Calculated properties

Cu6Co3TiZr2 (Fmmm, No. 69), +0.8% equibiaxial strain in (001) / HSE06 hybrid DFT / volume 13.1 Å³ per atom
rock-salt tin monotelluride (Fm-3m, No. 225), uniaxially strained by -0.8% along [001] / OFR2 / volume 31.0 Å³ per atom [experiment: unstrained SnTe (Fm-3m): volume = 31.45 Å³/atom (diffraction)]
MgZrF6 (magnesium hexafluorozirconate) (P4/mmm, No. 123) / GGA-PBEsol / volume 16.7 Å³ per atom
CuMgRbTe2 (I-4m2, No. 119) / r2SCAN meta-GGA / volume 30.1 Å³ per atom
C2N2Se (Cmce, No. 64), at 4 GPa / SCAN+rVV10 / volume 16.3 Å³ per atom [experiment: C2N2Se (Pbca) at ambient pressure: volume = 20.38 Å³/atom (diffraction)]
Cs2CdZnF6 (P4/mmm), P4/mmm order with 33% unlike pairs / HSE06 hybrid DFT / volume 17.0 Å³ per atom
CdHgS2 (Pna21), -1.5% biaxial strain in the (001) plane / Stillinger-Weber (force field) / volume 24.5 Å³ per atom
AlMo2Ti3 (P4/mmm, No. 123), at 4 GPa / r2SCAN meta-GGA / volume 15.6 Å³ per atom
Hf3AlN2 (Immm) / PET-OMAD-S (machine-learned potential) / volume 14.4 Å³ per atom
Hg5Zn2Se3Te4 (R3m) / Stillinger-Weber (force field) / volume 29.7 Å³ per atom
CuSiP2 (I-42d, No. 122) / GGA-PBEsol / volume 17.5 Å³ per atom
C16H4Cl4N4 (P-1, No. 2), at 1.5 GPa / HSE06+D3 / volume 11.8 Å³ per atom [experiment: C16H4Cl4N4 (P-1) at ambient pressure: volume = 12.89 Å³/atom (296 K, diffraction)]
Co3FeSc2 (R-3m, No. 166), +0.8% equibiaxial strain in (0001) / DFT-LDA (remark: doubtful) / volume 12.6 Å³ per atom
Ti2Al2O7 (C2/c, No. 15), uniaxially strained by +0.75% along [001] / r2SCAN meta-GGA / volume 11.9 Å³ per atom
C4H6N6O3 (C2/c, No. 15), at 4 GPa / HSE06+D3 / volume 8.1 Å³ per atom [experiment: C4H6N6O3 (C2/c) at ambient pressure: volume = 9.76 Å³/atom (100 K, diffraction)]
Mg10N4SeS3 (P1, No. 1) / GGA-PBEsol / volume 15.1 Å³ per atom